DFT results

Within PET-MAD-S 1.6 (machine-learned potential), Au4InSn3 [Pmm2] (at the lattice parameters of Au4AgSn3) is found to have a lowest optical phonon at the zone centre (negative if imaginary) of 32.67 cm⁻¹.
Within PET-MAD-S 1.6 (machine-learned potential), Bi2PbSnO6 [R-3] is found to have an elastic constant C44 of 33.12 GPa, a Poisson's ratio (Hill average) of 0.287, a longitudinal speed of sound in a polycrystal of 3.662 km/s, a transverse speed of sound in a polycrystal of 2.001 km/s and an elastic Debye temperature of 261.9 K.
Within PET-OMat-S (machine-learned potential), TiVCo2P2 [P-4m2] is found to have a shear modulus (Hill average) of 94.55 GPa, a Young's modulus (Hill average) of 238.8 GPa, an elastic constant C11 of 301.4 GPa, an elastic constant C12 of 89.71 GPa, an elastic constant C13 of 113.2 GPa and an elastic constant C33 of 276.1 GPa.
KAuH2 [R-3m] was studied in PBEsol, where its mean electron effective mass equals 0.53 m_e.
Within SG4, ordered Mg0.5Cd0.5Te [P-4m2] (+2.4% (001) biaxial strain) is found to have an energy relative to the unstrained cell of 3.937 meV/atom and a mean in-plane stress, positive in tension of 0.784 GPa.
Within HSE06, Ga3In2P4Sb [Imm2] is found to have a calculated smallest direct gap of 0.840 eV.
Within PET-OMAD-S (machine-learned potential), MoRu3 [Pmmn] is found to have a formation energy of 0.0 eV/atom.
AgAlSe2 (silver aluminium selenide) [P3m1] (-0.5% (0001) biaxial strain) was studied in B3PW91, where its calculated band gap equals 2.1 eV. Experimentally, unstrained AgAlSe2 (chalcopyrite, I-42d) has a band gap of 2.55 eV.
Within PET-OMat-S (machine-learned potential), ilmenite-type lithium tantalate is found to have a volume of 12 Å³/atom. In the lab, LiTaO3 (R3c) shows a volume of 10.56 Å³/atom (diffraction).
ordered Si0.5Ge0.5 [P3m1] (3 GPa) was studied in B3LYP (remark: without LO-TO splitting), where its highest zone-center phonon frequency equals 424 cm-1. Experiment gives Si0.5Ge0.5 (diamond-type random alloy, Fd-3m) a highest zone-centre phonon of 490 cm⁻¹ (film, 300 K, Raman scattering).
Within PET-OMAD-S (machine-learned potential), CaAgAs [P63mc] is found to have a volume of 21 Å³/atom. When CaAgAs (P-62m) is measured, the volume is 21.32 Å³/atom (diffraction).
Within HSE06, MgZn3Se3Te [Amm2] (+3% biaxial strain in the (001) plane) is found to have a calculated smallest direct gap of 2.152 eV.